| Compound | Space group | Case | Theory | Remark | Result | experimental value |
|---|---|---|---|---|---|---|
| CdMn3Ge2 | P6/mmm | - | PBEsol+SOC | - | density of states within about 0.2 eV of the Fermi energy 0.681 states/eV per atom; largest atomic spin magnetic moment 2.340 Bohr magnetons; maximum on-site orbital magnetic moment (absolute value) 0.014 Bohr magnetons | - |
| TlRhNbLi | F-43m | - | MACE-MPA-0 (machine-learned potential) | - | longitudinal wave speed cL in a polycrystal 4.851 km/s; isotropic aggregate VS 2.507 km/s; Debye temperature ΘD from the average sound velocity 329.8 K | - |
| Mg3Co2Mn | P4/mmm | with the lattice vectors of MnCo2Tl3 | hybrid DFT (HSE06) | - | total magnetic moment per atom 1.36 μ_B/atom | - |
| chalcopyrite CuGaS2 | I-42d | - | PBE0 | - | computed bandgap energy 2.86 eV | band gap = 2.35 eV (powder, 295 K, diffuse reflectance) |
| Rb2CsNbO4 | Ama2 | - | MACE-MPA-0 (machine-learned potential) | - | heat of formation -2.23 eV/atom | - |
| RuMnNb4 | Pmma | - | AM05 | doubtful: it includes the strain energy of another functional's geometry | heat of formation -0.12 eV/atom | - |
| C10H22 | P-1 | at 1 GPa | HSE06+D3 | - | computed smallest valence-to-conduction band gap at the same k-point 8.307 eV | - |
| Sn3Si3C4Ge2 | P3m1 | at a pressure of 1 GPa | DFT-PBEsol | - | density of states within about 0.4 eV of the Fermi energy 0.146 states/eV per atom | - |
| Ti7Ir | Fm-3m | - | DFT (r2SCAN) | doubtful: the average over energy may be far from the value at the Fermi level itself, and can even change the other way | density of states within about 0.2 eV of the Fermi energy 1.767 states/eV per atom | - |
| ordered Ga0.4Al0.6P | Cm | - | GFN1-xTB (tight binding) | - | volume per atom 21.8 Å3/atom | - |
| C5H4N2O2 | P2_1/m | - | r2SCAN+D3(BJ)-ATM | - | volume per atom 9.6 Å3/atom | volume = 10.17 Å³/atom (293 K, diffraction) |
| CdSn5O6 | - | sheet, +1.6% biaxial strain in its plane | WC | - | computed bandgap energy 1.68 eV | - |